DFT results

- RhSb₂ (rhodium diantimonide) [P2₁/c], ε_[100] = +1.2%, uniaxial: N12 E(ε) − E(0) 1.251 meV per atom, uniaxial normal stress (compression negative) 1.694 GPa
- ZrSiTe (zirconium silicon telluride), 2D sheet, uniaxial Δa/a0 = +3%, with a the shortest lattice vector: LAK uniaxial membrane stress (negative in compression) 5.055 N/m
- HgBe3S3Te [P3m1]: HSE06 calculated Eg (direct) 1.332 eV
- Y₅CN₄ [I4/m]: PET-OMAD-S (machine-learned potential) volume per atom 14.6 Å³ per atom
- Cu2Sb-type MnAlGe [P4/nmm], -0.75% biaxial strain in the (001) plane: PBEsol+DMFT long-time d-shell moment in the paramagnet (maximum over sites) 1.803 μ_B, largest instantaneous d-shell magnetic moment 2.485 μ_B
- HP2-SiS2 [P21/c]: r2SCAN volume per atom 22.7 Å³ per atom [experimental value: SiS2 (I-42d): volume = 21.34 Å³/atom (diffraction)]
- RuAl₂B₂ [P4/mbm]: HSE06 volume per atom 10.2 Å³ per atom
- ScGaN₂ [R3̄m], with the lattice vectors of InGaN₂: GW (G0W0@HSE06) calculated band gap 2.69 eV